{"compound": "Ir4Mg", "system": "thin (110)-oriented layer, ~13 Å thick ({210} of the parent cubic lattice), outermost Ir replaced by Pt", "method": "DFT-PBEsol", "density of states within about 0.2 eV of the Fermi energy [states/eV per atom]": 0.990}
{"compound": "AgTeF6", "space_group": "Fm-3m", "system": "neutral F interstitial, 32-atom cell", "method": "r2SCAN-L", "density of states within about 0.4 eV of the Fermi energy [states/eV per atom]": 0.397}
{"compound": "MnSr2O3F", "space_group": "P4/nmm", "system": "(100) slab, 7.6 Å thick", "method": "DFT (r2SCAN)", "remark": "not the ground state", "largest local spin magnetic moment μ_spin [μB]": 3.314}
{"compound": "GaBaNaF6", "space_group": "P312", "system": "neutral fluorine interstitial, 27-atom supercell", "method": "DFT (r2SCAN)", "total spin magnetic moment of the cell [μB]": 1, "largest local spin magnetic moment μ_spin [μB]": 0.624}
{"compound": "Ge2SiC", "space_group": "Pm", "method": "DFT (r2SCAN)", "lattice parameter a [angstrom]": 6.260, "lattice parameter b [angstrom]": 3.536, "cell parameter along the c axis [angstrom]": 8.654}
{"compound": "TaTiC", "space_group": "R3m", "system": "tantalum-site molybdenum (site 1 of 2), sublattice concentration 1/8", "method": "HSE12", "density of states within about 0.4 eV of the Fermi energy [states/eV per atom]": 0.422}
{"compound": "SrGaSiH", "space_group": "P3m1", "system": "(11-20) surface, 8.3 Å film", "method": "PET-MAD-S 1.6 (machine-learned potential)", "surface formation energy [J m-2]": 0.9}
{"compound": "Zn3Pt2Ge2", "space_group": "P63/mmc", "system": "zinc-site indium (9-fold site), sublattice concentration 1/18", "method": "DFT (r2SCAN)", "density of states within about 0.4 eV of the Fermi energy [states/eV per atom]": 0.268}
{"compound": "SnGeIn4Te8", "space_group": "C2/m", "system": "2D sheet, 1 layer thick", "method": "LDA (VWN)", "density of states within about 0.2 eV of the Fermi energy [states/eV per atom]": 0.281}
{"compound": "Ba2Se3S", "space_group": "P1", "system": "selenium-site bismuth (site 2 of 3), sublattice concentration 1/18", "method": "hybrid DFT (HSE06)", "remark": "doubtful: the cells may differ in a second way, such as a distortion that only some of them made, so their differences needn't come from the stated change", "substitution energy E_sub [eV]": 2.3}
{"compound": "SnZnO3", "space_group": "Pnc2", "system": "neutral tin on the zinc site, 40-atom supercell", "method": "SCAN", "theoretical maximum gap around the Fermi energy [eV]": 1.152, "theoretical E_LUMO − E_HOMO [eV]": 0.000, "experiment": "undoped SnZnO3 (R-3): optical gap 3.7 eV (at an unstated temperature, by optical absorption)"}
{"compound": "Hg3Pd4", "space_group": "Immm", "method": "DFT-PBEsol", "theoretical band-gap energy [eV]": 0.0}
{"compound": "SnNi6Se2", "space_group": "Cm", "method": "DFT (r2SCAN)", "lattice parameter a [angstrom]": 5.184, "lattice parameter b [angstrom]": 5.184, "cell parameter along the c axis [angstrom]": 9.635}
{"compound": "NiMoTiHf", "space_group": "P4mm", "system": "neutral vacancy on the hafnium sublattice, 32-atom supercell", "method": "hybrid DFT (HSE06)", "density of states within about 0.4 eV of the Fermi energy [states/eV per atom]": 0.629}
{"compound": "Ga3AlAs2Sb2", "space_group": "Cmm2", "system": "neutral Al-on-As antisite, 32-atom cell", "method": "TASK", "remark": "doubtful", "total spin magnetic moment of the cell [μB]": 0.296, "largest local spin magnetic moment μ_spin [μB]": 0.027}
{"compound": "BiBa2SbO6", "space_group": "C2/m", "system": "bismuth-site germanium, sublattice concentration 1/4", "method": "DFT (LDA)", "remark": "doubtful: it includes the strain energy of another functional's geometry", "substitution energy E_sub [eV]": 1.0}
{"compound": "ZnRu5Ta4", "space_group": "P4/mmm", "system": "neutral vacancy on the zinc sublattice, 40-atom supercell", "method": "DFT-PBEsol", "density of states within about 0.4 eV of the Fermi energy [states/eV per atom]": 0.812}
{"compound": "HgP2", "space_group": "Pna21", "system": "(100) slab, 14.7 Å thick", "method": "DFT-PBEsol", "electron affinity [eV]": 3.6}
{"compound": "CrCsP2S7", "space_group": "C2", "system": "sulfur-site chlorine (site 1 of 4), sublattice concentration 1/28", "method": "DFT (LDA)", "remark": "doubtful: it includes the strain energy of another functional's geometry", "substitution energy E_sub [eV]": 0.4}
{"compound": "Al5In2P3Sb4", "space_group": "Cm", "system": "neutral aluminum on the phosphorus site (next to 1 Al and 3 In), vs. pure elements, 42 atoms/cell", "method": "DFT (r2SCAN)", "ΔEf [eV]": 2.8}
{"compound": "ZrHfCTe", "space_group": "P-3m1", "method": "DFT (r2SCAN)", "density of states within about 0.2 eV of the Fermi energy [states/eV per atom]": 0.212}
{"compound": "Pt5Ti5Ge2Si3", "space_group": "Imm2", "system": "neutral germanium on the silicon site (site 2 of 2), 30-atom supercell", "method": "hybrid DFT (HSE06)", "theoretical maximum gap around the Fermi energy [eV]": 1.664, "theoretical E_LUMO − E_HOMO [eV]": 1.664}
{"compound": "D03 GaFe3", "system": "iron-site osmium (next to 8 Fe), sublattice concentration 1/24", "method": "PBEsol+DMFT", "maximum long-time d-shell magnetic moment in the paramagnetic phase [μB]": 2.350, "largest instantaneous d-electron local moment [μB]": 2.629}
{"compound": "Pd2TiZr", "space_group": "P4/mmm", "method": "hybrid DFT (HSE06)", "mean atomic volume [Å³ per atom]": 17}
{"compound": "keatite (SiO2)", "space_group": "P43212", "method": "hybrid DFT (HSE06)", "theoretical maximum gap around the Fermi energy [eV]": 7.564, "theoretical E_LUMO − E_HOMO [eV]": 7.564, "experiment": "SiO2 (quartz, P3121): band gap 9.0 eV (approximate)"}
{"compound": "TiNbAlN", "space_group": "P-6m2", "system": "neutral Ti vacancy, 32-atom cell, from the pure elements", "method": "hybrid DFT (HSE06)", "remark": "doubtful: it includes the strain energy of another functional's geometry", "ΔEf [eV]": 3.1}
{"compound": "Au5Pd2Mg", "space_group": "Pbam", "system": "gold-site cadmium (site 3 of 3), sublattice concentration 1/20", "method": "hybrid DFT (HSE06)", "density of states within about 0.4 eV of the Fermi energy [states/eV per atom]": 0.211}
{"compound": "CdSnO3", "space_group": "R3c", "system": "(11-20) surface, 11.1 Å film", "method": "hybrid DFT (HSE06)", "ionization potential (IP) [eV]": 7.5}
{"compound": "SnBe2SiP4", "space_group": "I-4", "method": "PET-OMat-S+D3(BJ) (machine-learned potential)", "remark": "without LO-TO splitting", "top zone-centre optical mode [1/cm]": 639}
{"compound": "Ru4WTa5", "space_group": "P4/mmm", "method": "DFT (r2SCAN)", "lattice parameter a [angstrom]": 3.196, "cell parameter along the c axis [angstrom]": 15.61, "volumetric mass density [g/cm³]": 15.55, "mean distance to the closest neighbouring atom [angstrom]": 2.733, "minimum atomic pair distance r_min [angstrom]": 2.721}
{"compound": "Cd4Mg2Se5Te", "space_group": "P3m1", "method": "SOGGA11", "theoretical maximum gap around the Fermi energy [eV]": 1.387, "theoretical E_LUMO − E_HOMO [eV]": 1.387}
{"compound": "Ru4IrNiAl4", "space_group": "P4mm", "system": "(110) surface, 4.1 Å film", "method": "DFT (r2SCAN)", "electron work function [eV]": 4.8}